{"formula": "β-Si3N4", "sg": "P63/m", "experiment": "Si3N4 (amorphous): band gap 5.0 eV (stoichiometric)", "xc": "HSE06", "calculated VBM–CBM gap [eV]": 5.75}
{"formula": "In2Ga2SSe3", "sg": "Cm", "xc": "PBE0@PBE", "calculated VBM–CBM gap [eV]": 1.86}
{"formula": "BiSb3Se2Te4", "sg": "Cm", "case": "two-dimensional (2D) nanosheet, 2-layer stack", "xc": "HSE06", "calculated VBM–CBM gap [eV]": 0.65}
{"formula": "1T'-molybdenum ditelluride", "experiment": "MoTe2 (P21/m): band gap 0.01 eV (film, 1 layer, Arrhenius fit of resistance near charge neutrality)", "xc": "r2SCAN", "calculated VBM–CBM gap [eV]": 0.00}
{"formula": "indium monotelluride (InTe)", "sg": "P6_3/mmc", "case": "two-dimensional (2D) nanosheet, 1 layer thick", "experiment": "InTe (P63/mmc): band gap 1.8 eV (film, 2 layers, scanning tunnelling spectroscopy)", "xc": "LDA", "calculated VBM–CBM gap [eV]": 1.46}
{"formula": "W2CrMoO12", "sg": "Imm2", "xc": "LAK", "calculated VBM–CBM gap [eV]": 0.38}
{"formula": "CoCuSi2(010) surface", "sg": "Pmc2_1", "case": "5.7 Å slab", "xc": "WC", "calculated VBM–CBM gap [eV]": 0.00}
{"formula": "Ni2AsI", "case": "(11-20)-cut slab, ~8 Å thick, indexed on the ordered crystal's axes, outermost I replaced by Br", "xc": "LDA", "calculated VBM–CBM gap [eV]": 0.00}
{"formula": "ZrSSe", "sg": "P3m1", "case": "sheet, 1 layer", "experiment": "bulk ZrSSe (alloy, P-3m1): band gap 1.32 eV (optical absorption)", "xc": "HSE06@PBE", "calculated VBM–CBM gap [eV]": 1.51}
{"formula": "Co2NiSi6", "sg": "Immm", "xc": "BLYP", "calculated VBM–CBM gap [eV]": 0.00}
{"formula": "In3Al2GaN6", "sg": "P31m", "xc": "PW91", "calculated VBM–CBM gap [eV]": 0.96}
{"formula": "MgZnO2", "sg": "Cm", "experiment": "Mg0.5Zn0.5O (alloy): band gap 4.5 eV (film)", "xc": "HSE06@PBE", "calculated VBM–CBM gap [eV]": 3.58}
{"formula": "wurtzite AlP", "sg": "P63mc", "case": "(10-10) surface, 13.4 Å film", "experiment": "bulk AlP (F-43m): band gap 2.52 eV", "xc": "r2SCAN", "calculated VBM–CBM gap [eV]": 2.08}
{"formula": "Ga4AlPAs4(100) surface", "sg": "I-4m2", "case": "8.0 Å slab", "xc": "PBE+D3", "calculated VBM–CBM gap [eV]": 1.14}
{"formula": "Hf2Zr2Se5Te3", "sg": "Pm", "case": "two-dimensional (2D) nanosheet, 1 layer thick", "xc": "optB88-vdW", "calculated VBM–CBM gap [eV]": 0.00}
{"formula": "Mg3HgF8", "sg": "P2/m", "xc": "HSE06@PBE", "calculated VBM–CBM gap [eV]": 4.84}
{"formula": "RuNiSi2(001) surface", "sg": "P2_1", "case": "9.1 Å slab", "xc": "LDA", "calculated VBM–CBM gap [eV]": 0.00}
{"formula": "tin monoxide (SnO)", "sg": "Pmn2_1", "case": "two-dimensional (2D) nanosheet, 2-layer stack", "experiment": "SnO (P4/nmm): optical gap 4.2 eV (nanostructure, 1 layer, electron energy-loss onset)", "xc": "HSEsol", "calculated VBM–CBM gap [eV]": 2.88}
{"formula": "Zn2SeS", "sg": "P3m1", "xc": "r2SCAN+rVV10", "calculated VBM–CBM gap [eV]": 2.01}
{"formula": "GeSi3O8", "sg": "Cmmm", "xc": "HSE06@PBE", "calculated VBM–CBM gap [eV]": 5.94}
{"formula": "AgGaNBr", "sg": "R3m", "xc": "r2SCAN+D3(BJ)-ATM+SOC", "remark": "doubtful: so small a gap may close between the k-points", "calculated VBM–CBM gap [eV]": 0.04}
{"formula": "TiSi2O6", "sg": "C222", "xc": "HSE06", "calculated VBM–CBM gap [eV]": 5.96}
{"formula": "Cd2SeTe", "sg": "P3m1", "case": "(11-20) surface, 6.8 Å film", "xc": "PBE", "calculated VBM–CBM gap [eV]": 1.67}
{"formula": "SrCaSi", "sg": "Pnma", "xc": "HSE06@PBE", "calculated VBM–CBM gap [eV]": 0.85}